Q: What does LDA give for the (010) surface of monoclinic ordered In0.8Al0.2P0.6As0.4 [Cm, no. 8] (slab thickness = 6.2 Å)?
A: The ionization potential is 5.35 eV.

Task: estimate the PBE result for the (11-20) surface of hexagonal ordered Cs3OI0.5Cl0.5 [P-6m2, no. 187] (slab thickness = 8.1 Å).
Answer: ionization potential 2.57 eV

Task: estimate the PBEsol result for the (11-20) surface of SnGeTe2 [C2/m] (4.3 Å film).
Answer: ionization potential 4.40 eV

Task: estimate the PBE+D3(BJ) result for the (11-20) surface of CuPt-ordered In0.5Ga0.5Sb (slab thickness = 11.4 Å).
Answer: ionization potential 4.52 eV

Q: What does SCAN give for the (010) surface of Al3PAs2 [Cc] (6.0 Å film)?
A: The ionization potential is 5.56 eV.

Task: estimate the PBE result for the (010) surface of orthorhombic ordered Sn0.5Si0.5O2 [Cmmm, no. 65] (slab thickness = 13.0 Å).
Answer: ionization potential 7.26 eV

Task: estimate the PBEsol result for the (11-20) surface of Mg3STe2 [P3m1] (10.9 Å film).
Answer: ionization potential 5.70 eV

Task: estimate the PBE result for the (001) surface of rutile HfO2 [P42/mnm] (4.8 Å film).
Answer: ionization potential 4.76 eV

Task: estimate the r²SCAN result for the (11-20) surface of HfSiC2 [P3m1] (8.4 Å film).
Answer: ionization potential 3.88 eV

Q: What does LDA give for an isolated sheet of monoclinic Pt3S2Se4 [C2/m, no. 12] (1-layer)?
A: The ionization potential is 6.11 eV.

Task: estimate the PBEsol result for the (001) surface of LaNbO4 [I41/a] (8.8 Å film).
Answer: ionization potential 6.87 eV

Task: estimate the PBE result for the (100) surface of HfTiO4 [Pmn21] (5.8 Å film).
Answer: ionization potential 7.68 eV

Task: estimate the revPBE result for the (11-20) surface of hexagonal CaFCl [P6_3/mmc, no. 194] (slab thickness = 7.8 Å).
Answer: ionization potential 6.94 eV

Q: What does PBE0@PBE give for a film with its surfaces parallel to the (100) planes of GeSiN2O (approximately 10 Å thick, indexed in the ordered unit cell, with Sb on the outermost N sites)?
A: The ionization potential is 5.35 eV.

Q: What does HSE06@PBE give for the (11-20) surface of hexagonal KSr2AsI2 [P-6m2, no. 187] (slab thickness = 9.0 Å)?
A: The ionization potential is 3.54 eV.

Task: estimate the PBE+D3(BJ) result for an isolated sheet of beta-V2O5 (2L).
Answer: ionization potential 8.79 eV

Task: estimate the r²SCAN+rVV10 result for the (100) surface of rutile (TiO2) (slab thickness = 9.2 Å).
Answer: ionization potential 8.04 eV
As measured, TiO2 (P42/mnm) has an ionisation energy of 7.57 eV (single crystal, (001) face, UPS work function plus XPS valence-band edge).

Q: What does PBE+D3 give for the (11-20) surface of Al2PAs [R3m] (17.7 Å film)?
A: The ionization potential is 5.40 eV.

Task: estimate the PBE result for an isolated sheet of Zn2AsBr (remark: doubtful).
Answer: ionization potential 4.19 eV

Q: What does PBE give for the (100) surface of YScN2 [P4/nmm] (6.7 Å film)?
A: The ionization potential is 3.13 eV.

Task: estimate the HSE06 result for an isolated sheet of monoclinic ordered Hf0.75Zr0.25SSe [Pm, no. 6] (1-layer).
Answer: ionization potential 6.31 eV

Q: What does TPSS give for the (100) surface of orthorhombic BAl2As2Sb [Imm2, no. 44] (slab thickness = 3.9 Å)?
A: The ionization potential is 5.41 eV.

Task: estimate the vdW-DF2 result for the (100) surface of monoclinic Mg5ZnO6 [C2/m, no. 12] (slab thickness = 6.3 Å).
Answer: ionization potential 5.26 eV

Task: estimate the PBE+D3(BJ) result for an isolated sheet of CdI2-type MgBr2 (3L).
Answer: ionization potential 7.31 eV

Task: estimate the PBE0@PBE result for the (11-20) surface of Tl3Cl2I [P-6m2] (4.6 Å film).
Answer: ionization potential 6.33 eV

Task: estimate the r²SCAN+rVV10 result for an isolated sheet of monoclinic ordered Sn0.5Ge0.5Bi2S4 [C2/m, no. 12] (1-layer).
Answer: ionization potential 6.17 eV

Q: What does PBE give for the (11-20) surface of rhombohedral B2NP [R3m, no. 160] (slab thickness = 5.8 Å)?
A: The ionization potential is 5.38 eV.

Task: estimate the LDA result for the (11-20) surface of AlBN2 [P3m1] (7.1 Å film).
Answer: ionization potential 5.20 eV

Q: What does LDA give for an isolated sheet of Ga3TeSe2?
A: The ionization potential is 5.68 eV.

Task: estimate the rev-vdW-DF2 result for the (11-20) surface of trigonal GaAl2PAs2 [P3m1, no. 156] (slab thickness = 7.9 Å).
Answer: ionization potential 5.49 eV

Q: What does HSE06 give for the (11-20) surface of rhombohedral ordered Mg0.5Cd0.5Te [R3m, no. 160] (slab thickness = 4.6 Å)?
A: The ionization potential is 6.20 eV.

Q: What does revPBE give for the (010) surface of orthorhombic ordered NbAs0.5P0.5 [Imm2, no. 44] (slab thickness = 3.4 Å)?
A: The ionization potential is 4.73 eV.